| crystal | space group | measured | theory | volume per atom [Å³ per atom] |
|---|---|---|---|---|
| In2Sc4GaN7 | Imm2 | - | DFT-PBE | 11.8 |
| LuTaO4 | Immm, orthorhombic | LuTaO4 (P2/c): volume = 11.92 Å³/atom (diffraction) | DFT-r2SCAN | 12.9 |